crystal  symmetry  case  method  result  measured
copper manganese aluminum oxide (Cu8MnAl15O32)  C2/m, No. 12  -  r²SCANh  formation energy -2.5 eV/atom  -
cesium copper gold bromide (Cs2CuAuBr6)  I4/mmm, No. 139  -  r²SCAN+rVV10  magnetic moment 0.0 μB/atom  -
Al2GeS  Pna2_1, No. 33  -  DFT-HSE06  computed least direct gap 2.22 eV; computed band gap with spin-orbit coupling 2.17 eV; density 3.00 g/cm³; energy above competing phases 50 meV/atom  -
hafnium aluminum nitride (Hf3Al2N)  P4_132, No. 213  (211) surface plane  DFT-r2SCAN  surface energy 2.1 J/m2  -
SmPO4  P6422  -  r²SCAN+rVV10  volume 15 Å³/atom  SmPO4 (P21/c): volume = 11.76 Å³/atom (diffraction)
PbSn7  P-43m  -  DFT-r2SCAN  shear modulus 22 GPa; Young's modulus 56 GPa  -
Mg2PN3  Cc  -  DFT-r2SCAN  computed band gap 4.0 eV  Mg2PN3 (Cmc21): band gap = 5.3 eV (powder, N K-edge X-ray emission and absorption spectroscopy)
ThTa2O7  C2/m  -  DFT-r2SCAN  bulk modulus 188 GPa  -
ordered Cd0.125Zn0.875Se  F-43m, No. 216  -  r²SCAN+rVV10  formation energy -0.8 eV/atom  -
zinc manganese tungsten oxide (ZnMn2WO6)  R3, No. 146  -  DFT-r2SCAN  density 6.79 g/cm³; energy above competing phases 55 meV/atom; cohesive energy 5.33 eV/atom  -
BiCrO3  Pnma  -  r²SCAN+U+rVV10  electrons' least distance to the next band, among the states near their edge 0.00 eV; electron mass in the lightest direction 0.54 mₑ; electron mass in the heaviest direction 0.96 mₑ; distance from the electrons' edge to the other spin's 0.00 eV; electrons' distance to the next band at their edge 0.18 eV; holes' least distance to the next band, among the states near their edge 0.00 eV  -
Nd4AsTe3  Cmmm  -  r²SCAN+rVV10  bulk modulus 66 GPa  -